First-principles data

ZnTe (F-43m) was studied in hybrid DFT (HSE06), where its theoretical band gap equals 2.07 eV. When it is measured, the band gap is 2.39 eV (2 K). Within DFT-PBE, SnZrS₄ (P2/m) (remark: doubtful: it includes the strain energy of another functional's geometry) is found to have a ΔH_f of -0.88 eV atom⁻¹. silicon(IV) oxide (I4/mmm) was studied in DFT-PBE, where its volume equals 18.1 Å³ per atom. When SiO2 (P3221) is measured, the volume is 12.56 Å³/atom (298 K, diffraction). Within r2SCAN+SOC, a 2D sheet of MgSiTe₃ (remark: doubtful) is found to have an E_vac − E_F of 5.70 eV. ZrGeSi₂O₈ (Imm2) was studied in WC, where its theoretical band gap equals 2.64 eV. Ta2NbSi6 (C222) (+1% biaxial strain in the (001) plane) was studied in DFT (r2SCAN), where its volume equals 14.7 Å³ per atom. AlB₅N₆ (R32) (-1.6% strain applied along the [112̄0] axis) was studied in GFN1-xTB (tight binding) (remark: doubtful: it relaxed to a cell whose proportions differ from the given one's by over 8%), where its average electron effective mass equals 1.12 m0. Within DFT-PBEsol, NiPtSi₂ (Pmn2₁) (+1.5% equibiaxial strain in (010)) is found to have a volume of 13.6 Å³ per atom. Ir6PtNi (P-6m2) was studied in MACE-MPA-0 (machine-learned potential), where its incompressibility equals 326 GPa. Within PET-OMat-S (machine-learned potential), Sn3Si3N8 (Pm) is found to have a volume of 13.6 Å³ per atom. Within SevenNet-l3i5 (machine-learned potential), SnGe₂Se₂Te (P3̄m1) is found to have a c44 of 45.60 GPa, a Poisson's ratio ν_H in the Hill approximation of 0.258, a longitudinal sound velocity v_l (polycrystalline) of 3.924 km s⁻¹, a polycrystalline shear wave velocity of 2.243 km s⁻¹ and an elastic Debye temperature θ_D of 250.5 K. hexagonal magnesium diboride (+1.5% strain applied along the [11̄00] axis) was studied in DFT-PBE, where its volume equals 9.7 Å³ per atom. When unstrained MgB2 (P6/mmm) is measured, the volume is 9.68 Å³/atom (diffraction). Within r2SCAN+D3(BJ), Bi3SbTe6 (Pm) is found to have a shortest Sb–X distance (X in the first shell) of 2.957 Å and a maximum distance from Sb to its first-shell neighbors of 3.246 Å. ScY (P6̄m2) (-0.75% strain applied along the [0001] axis) was studied in DFT-PBEsol, where its average strain perpendicular to the loading direction equals 0.154 %. Within DFT (r2SCAN), AlCuCoHf (Pmm2) is found to have a density of states N(E) averaged over approximately E_F ± 0.2 eV of 0.636 states/eV per atom and a Fermi velocity averaged over the Fermi surface of 3.827 10⁵ m/s. FeScO3 (R32) was studied in DFT-PBEsol, where its theoretical direct band gap equals 0.968 eV. ordered Al₀.₅Ga₀.₅P (P3m1) (at 6 gigapascals) was studied in GFN1-xTB (tight binding), where its volume equals 20.4 Å³ per atom. CoNiGeSi (P4mm) (-3% biaxial strain in the (100) plane) was studied in DFT-PBEsol, where its lattice parameter c equals 4.635 Å, its density equals 7.710 g/cc, its ⟨d_NN⟩ equals 2.292 Å, its shortest Co–X distance (X in the first shell) equals 2.315 Å, its maximum distance from Co to its first-shell neighbors equals 2.690 Å and its relative change in the (100) interplanar spacing equals 5.053 %. Within DFT-PBEsol, NiRuSi₂ (P4/mmm) is found to have a ΔH_f of -0.52 eV atom⁻¹. Within DFT-PBEsol, AlGa₂P₃ (P3m1) (+2.4% strain applied along the [11̄00] axis) is found to have a theoretical band gap of 1.33 eV. Hf₃O (R3̄c) was studied in DFT-PBE, where its volume equals 17.4 Å³ per atom. Sn₂GeTe₃ (P3̄m1) (-1% equibiaxial strain in (0001)) was studied in DFT-PBEsol, where its volume equals 28.9 Å³ per atom. Within DFT-PBEsol, Hg3Zn2S3Se2 (Cm) is found to have a theoretical band gap of 0.00 eV. Within DFT-PBEsol, NbTaSrLi₂O₇ (I4mm) (-1% strain applied along the [001] axis) is found to have a unit-cell edge length a of 3.953 Å, a lattice parameter c of 17.90 Å, a density of 5.786 g/cc, a ⟨d_NN⟩ of 2.026 Å, a shortest Li–X distance (X in the first shell) of 2.044 Å and a maximum distance from Li to its first-shell neighbors of 2.047 Å.